| Crystal | Space group | System | Theory | Remark | Incompressibility [GPa] | measured |
|---|---|---|---|---|---|---|
| ordered Hg0.5Zn0.5Te | No. 186 | - | PET-MAD-S 1.6 (machine-learned potential) | - | 43 | - |
| TlMnF3 | Pm-3m | - | MACE-MPA-0 (machine-learned potential) | not the ground state | 60 | - |
| N1 Sc1 | No. 225 | same cell size and shape as TiN | PBEsol | - | 421 | N1 Sc1 (Fm-3m): bulk modulus = 221 GPa (powder, synchrotron XRD in a diamond anvil cell to 53.9 GPa) |
| Ga2 In1 N2 Sb1 | No. 119 | - | PET-OMat-S (machine-learned potential) | - | 82 | - |
| BaCa3O4 | C2/m | - | rigid-ion Morse (force field) | - | 93 | - |
| Nb1 O8 Ti3 | No. 25 | - | MACE-MPA-0 (machine-learned potential) | - | 98 | - |
| ordered Nb0.5Ta0.5Al2 | No. 74 | - | MACE-MPA-0 (machine-learned potential) | - | 152 | - |
| Bi1 Ga1 | No. 166 | - | LDA | - | 55 | - |
| beta-Ca | - | - | PET-OMAD-S (machine-learned potential) | - | 17 | Ca (fcc, Fm-3m): bulk modulus = 17.2 GPa (298 K, annealed) |
| rock-salt ZnO | Fm-3m | - | CHGNet 0.3.0 (machine-learned potential) | - | 155 | bulk modulus = 202.5 GPa (powder, 300 K, high-pressure X-ray diffraction) |
| ScAuC | P63mc | - | PET-MAD-S 1.6 (machine-learned potential) | - | 107 | - |
| PtNiCu2 | R3m | - | MACE-MPA-0 (machine-learned potential) | - | 177 | - |
| L10 CoPt | - | - | PBE | - | 219 | - |
| La1 Lu1 O6 Sc2 | No. 164 | - | MACE-MPA-0 (machine-learned potential) | - | 144 | - |
| MnCoPd3Cu3 | Pmm2 | - | SevenNet-l3i5 (machine-learned potential) | - | 139 | - |
| Ga1 Ge1 Sc3 | No. 221 | - | PET-OMAD-S (machine-learned potential) | - | 64 | - |
| wurtzite Si0.5Ge0.5 | - | - | Tersoff (force field) | - | 86 | - |
| I1 Li1 O4 | No. 88 | - | SevenNet-0 (machine-learned potential) | - | 20 | - |
| Al1 Cu3 In2 O6 | No. 12 | - | SevenNet-0 (machine-learned potential) | - | 136 | - |
| B1 Co3 La1 | No. 221 | - | MACE-MPA-0 (machine-learned potential) | - | 145 | - |
| ordered W0.5Mo0.5S2 | No. 187 | - | rVV10 | - | 59 | - |
| Pt1 Si1 Zr1 | No. 62 | - | PBE | - | 184 | - |
| As2 Se1 Te2 | No. 166 | - | PBE+D3(BJ) | - | 44 | - |
| B2 In2 W1 | No. 44 | - | MACE-MPA-0 (machine-learned potential) | - | 108 | - |